Computed values

With PBE, we obtain for antiperovskite La₃InC a formation energy from the elements of -0.4 eV/atom.
Calculations on TaNbCN (space group P3m1) with PET-OMat-S (machine-learned potential) yield a formation energy from the elements of -0.8 eV/atom.
With MACE-MPA-0 (machine-learned potential), we obtain for a free-standing 2D crystal of HfSnS₂Se₂ a formation energy from the elements of -0.9 eV/atom.
With PET-MAD-S 1.6 (machine-learned potential), we obtain for rhombohedral In₅PNSb₃ (space group R3m, no. 160) a formation energy from the elements of 0.0 eV/atom.
Calculations on cubic ZnAlC (space group F4̄3m, no. 216) with PBEsol yield a formation energy from the elements of 0.8 eV/atom.
Calculations on orthorhombic Mo₃VS₈ (space group Imm2, no. 44) with vdW-DF (remark: doubtful: it includes the strain energy of another functional's geometry) yield a formation energy from the elements of -1.0 eV/atom.
Calculations on tetragonal In₂NSb (space group P4̄m2, no. 115) with PBEsol yield a formation energy from the elements of 0.2 eV/atom.
With PET-OMat-S (machine-learned potential), we obtain for InPb (space group Pm-3m) a formation energy from the elements of 0.0 eV/atom. In experiments on InPb (alloy, Fm-3m), the formation enthalpy is 2.594 kJ/mol (315 K, liquid tin solution calorimetry).
Calculations on ZrGe2Si3N8 (space group C2) with SevenNet-0 (machine-learned potential) yield a formation energy from the elements of -0.7 eV/atom.
Calculations on trigonal CdHgZnS₃ (space group P3m1, no. 156) with PBE+D3(BJ) yield a formation energy from the elements of -0.6 eV/atom.
Calculations on rhombohedral ordered SnZr₀.₅Hf₀.₅O₃ (space group R3m, no. 160) with r2SCAN yield a formation energy from the elements of -2.7 eV/atom.
Calculations on orthorhombic Cu₃NbTe₂S₂ (space group Cmm2, no. 35) with PBEsol yield a formation energy from the elements of -0.4 eV/atom.
Calculations on IrNi3Si4 (space group R3) with r²SCAN+rVV10 yield a formation energy from the elements of -0.5 eV/atom.
With PBEsol, we obtain for monoclinic ordered SnGe₁.₅Si₀.₅N₄ (space group Cm, no. 8) (remark: doubtful) a formation energy from the elements of -0.1 eV/atom.
With PBE+D3(BJ), we obtain for trigonal P₆TeSe₅ (space group P3m1, no. 156) a formation energy from the elements of 0.1 eV/atom.
Calculations on orthorhombic YSc₂In₂N₅ (space group Immm, no. 71) with PBE (remark: doubtful: it includes the strain energy of another functional's geometry) yield a formation energy from the elements of -0.9 eV/atom.
With optB86b-vdW, we obtain for cubic VFeIrGe (space group F4̄3m, no. 216) (remark: not the ground state; doubtful: it includes the strain energy of another functional's geometry) a formation energy from the elements of -0.2 eV/atom.
With PET-OMAD-S+D3(BJ) (machine-learned potential), we obtain for rhombohedral BiSbSe₂Te (space group R3m, no. 160) a formation energy from the elements of -0.2 eV/atom.
Calculations on hexagonal SiC₁₁ (space group P6̄m2, no. 187) with PET-OMat-S (machine-learned potential) (remark: doubtful: it includes the strain energy of another functional's geometry) yield a formation energy from the elements of 0.5 eV/atom.
With SevenNet-0+D3(BJ) (machine-learned potential), we obtain for NaLaZr2O6 (space group Pmma) (Pmma order with 67% unlike pairs) a formation energy from the elements of -3.2 eV/atom.
With PBEsol, we obtain for tetragonal zirconium silicate (space group P4̄2₁m, no. 113) (remark: doubtful: it includes the strain energy of another functional's geometry) a formation energy from the elements of -2.9 eV/atom. In the lab, ZrSiO4 (zircon, I41/amd) shows a formation enthalpy of -2033.4 kJ/mol, or -3.5125 eV/atom (298 K).
With PET-MAD-S 1.6 (machine-learned potential), we obtain for hexagonal boron nitride (space group P6̄m2, no. 187) (remark: doubtful: it includes the strain energy of another functional's geometry) a formation energy from the elements of -1.4 eV/atom. Measurements on BN (phase not stated) find a formation enthalpy of -60.1 kcal/mol (298 K, mean of calorimetric and equilibrium measurements).
With PBE, we obtain for orthorhombic KNaVNbO₆ (space group Pmmm, no. 47) a formation energy from the elements of -2.3 eV/atom.
Calculations on GeBiAsTe4 (space group I-4m2) with PBEsol yield a formation energy from the elements of 0.0 eV/atom.